Simulation summary

PET-OMAD-S (machine-learned potential) run on cubic Cs₂PbF₆ [#225], at a pressure of 1 GPa finished: atomic volume = 20.5 Å³/atom
PBEsol run on cubic SrTiO3 [Pm-3m], +1.2% uniaxial strain along [110] finished: atomic volume = 11.9 Å³/atom; vs experiment: unstrained SrTiO3 (Pm-3m): volume 11.91 Å³/atom (diffraction)
LDA run on FeB-type HfSi, applied [010]–[100] shear of +4.5% finished: mean density of states in a window of roughly ±0.2 eV centred on EF = 0.225 states/eV per atom, ΔE vs. the undeformed cell = 17.09 meV/atom, τ = 7.422 GPa
PBE run on cubic RhTe [#225] finished: mean density of states in a window of roughly ±0.2 eV centred on EF = 0.859 states/eV per atom, ΔE relative to P63/mmc = 249.1 meV/atom
vdW-DF-cx run on cubic Ni₂InSn [#225], (001)-plane biaxial strain: -1% finished: calculated energy band gap = 0.00 eV
r2SCAN run on orthorhombic ReSnS₂Te₂ [#44], (100)-plane biaxial strain: -0.5% finished: maximum first-shell Te–neighbour separation r_max = 3.064 Å, strain perpendicular to the (100) plane = 0.179 %
PBE run on orthorhombic Sc₃Mn₂Si₃ [#63] finished: E_form = -0.67 eV atom⁻¹
PBE run on cubic RuCoAl₂ [#225], uniaxially strained by -0.8% along [111] (remark: without LO-TO splitting) finished: highest phonon wavenumber at q = 0 (without LO–TO splitting) = 351 cm^-1
PBE+D3(BJ) run on trigonal SnPtS₄ [#164], (0001)-plane biaxial strain: -1% finished: atomic volume = 20.0 Å³/atom
r²SCAN+rVV10 run on orthorhombic CoSi [#62] finished: mean density of states in a window of roughly ±0.4 eV centred on EF = 0.292 states/eV per atom, spin polarization near the Fermi level = -6.24 %, largest on-site spin moment = 0.540 μ_B
PBE run on WSSe, two-dimensional (2D) nanosheet, biaxially strained in plane by +0.8% finished: ΔE vs. the undeformed cell = 1.565 meV/atom, mean normal membrane stress (tension positive) = 1.233 N/m
B3LYP run on trigonal YScN₂ [#156] (remark: doubtful: the step to a band edge, which was taken from another method's bands, may not hold here) finished: calculated energy band gap = 1.32 eV
PBE run on rock-salt TaC finished: atomic volume = 11.2 Å³/atom; vs experiment: volume 11.04 Å³/atom (diffraction)
r2SCAN run on SnSi4Ge5 [I-4], -1% uniaxial strain along [001] finished: atomic volume = 22.4 Å³/atom
PBEsol run on AlSb [Immm] finished: E_form = 0.03 eV atom⁻¹; vs experiment: AlSb (F-43m): formation enthalpy -50.4 kJ/mol
PBE run on hexagonal TlNbC₂ [#186] finished: frequency of the lowest Γ-point optical mode (negative values denote imaginary frequencies) = 31.86 cm^-1
AM05 run on tetragonal Ti₂V₂Mn₂FeCo [#99], uniaxially strained by +2% along [001] finished: mean density of states in a window of roughly ±0.2 eV centred on EF = 0.669 states/eV per atom, spin polarization near the Fermi level = 18.44 %, largest on-site spin moment = 0.387 μ_B
PBE run on w-InN (remark: without LO-TO splitting) finished: highest phonon wavenumber at q = 0 (without LO–TO splitting) = 539 cm^-1; vs experiment: InN (F-43m): highest zone-centre phonon 457 cm⁻¹ (film, Raman scattering)
PBE+D3(BJ) run on trigonal MoSeTe [#164], (0001)-plane biaxial strain: -1.2% finished: lattice constant a = 3.345 Å, c lattice constant = 13.29 Å, ρ_calc = 7.797 g/cm³, avg. NN distance rNN = 2.589 Å, shortest Mo–neighbor distance in the first coordination shell = 2.532 Å, maximum first-shell Mo–neighbour separation r_max = 2.703 Å
PBE0 run on antifluorite Li₂O finished: calculated energy band gap = 7.53 eV; vs experiment: band gap 8.0 eV
rSCAN run on cubic Te [#221] finished: atomic volume = 32.3 Å³/atom; vs experiment: Te (P3121): volume 34.00 Å³/atom (diffraction)
PET-OMat-S (machine-learned potential) run on cubic KTaO₃ [#221], (001)-plane biaxial strain: -2% finished: atomic volume = 12.6 Å³/atom; vs experiment: unstrained KTaO3 (Pm-3m): volume 12.69 Å³/atom (298 K, diffraction)
MACE-MPA-0 (machine-learned potential) run on SrPbZr2O6 [Pmm2] finished: atomic volume = 15.1 Å³/atom
PET-OMat-S (machine-learned potential) run on orthorhombic WRe₂ [#69] finished: atomic volume = 15.5 Å³/atom